Simulation summary

cubic BAs (F-43m), +1.6% uniaxial strain along [110], other dimensions held by r²SCAN -> computed direct gap Eg,dir 3.266 eV [experiment: unstrained BAs (zinc blende, F-43m): smallest direct gap = 4.12 eV (300 K, spectroscopic ellipsometry)]
CuZr2 (C2/m), at 7.5 GPa by PET-MAD-S 1.6 (machine-learned potential) -> average volume per atom 18.1 Å^3/atom [experiment: CuZr2 (I4/mmm) at ambient pressure: volume = 19.33 Å³/atom (diffraction)]
AgInSeTe (R3m) by LDA -> average DOS within approximately ±0.2 eV of the Fermi level 0.074 states/eV per atom
kotulskite (PdTe) (P63/mmc), +2.4% biaxial strain in the (10-10) plane, other dimensions held by PBEsol -> bulk resistivity at room temperature 28.1 micro-ohm cm [experiment: unstrained PdTe (NiAs-type hexagonal, P63/mmc): resistivity = 61.7 μΩ cm (single crystal, 300 K, four-probe resistivity)]
Zr2CN4 (P-3m1) by r²SCAN -> bulk modulus B0 171 GPa
KAlS2 (R-3m) by WC (remark: without LO-TO splitting) -> highest-frequency Γ mode without LO–TO splitting 424 cm⁻¹
Ru2ZrGe (P4/mmm) by r²SCAN+D3(BJ) -> average volume per atom 15.0 Å^3/atom
GaBiSe4 (Cmmm) by SevenNet-l3i5 (machine-learned potential) -> lowest zone-center optical phonon frequency (negative if imaginary) -54.39 cm⁻¹
HgP2 (Pna21), -1.5% uniaxial strain along [001] by HSE06 -> computed E_gap 1.91 eV
CaPb2SnTe4 (P2/m) by PBEsol -> average volume per atom 32.5 Å^3/atom
PtPd2Si2 (P4/mbm) by OFR2 -> average DOS within approximately ±0.2 eV of the Fermi level 0.184 states/eV per atom
In2Al2N3As (Pmm2) by HSE06 -> formation energy from the elements -0.39 eV per atom
InGa2 (R-3m) by r²SCAN -> a-axis length 4.193 Å, lattice parameter c 13.54 Å, calculated density 6.144 g/cm^3
BaWSe4 (I41/amd), +2% biaxial strain in the (001) plane by WC -> computed direct gap Eg,dir 1.064 eV
Mo2Si3C5 (R3m) by r²SCAN -> a-axis length 3.100 Å, lattice parameter c 40.93 Å, calculated density 4.917 g/cm^3, ⟨dNN⟩ 1.918 Å, shortest bond length from Si to its first coordination sphere 1.873 Å, longest Si bond length in the first coordination shell 1.952 Å
Cs2MgGeTe4 (I-42m) by PET-OMAD-S (machine-learned potential) -> average volume per atom 36.6 Å^3/atom